formula	symmetry	method	remark	V/N [Å³/atom]	experimental value
monoclinic C6H10O6	No. 5	SevenNet-l3i5+D3(BJ) (machine-learned potential)	doubtful: it relaxed to a cell whose proportions differ from the given one's by over 8%	8.6	volume = 9.23 Å³/atom (296 K, diffraction)
tetragonal Cu9In2Ge	No. 123	MACE-MPA-0 (machine-learned potential)	-	13.9	-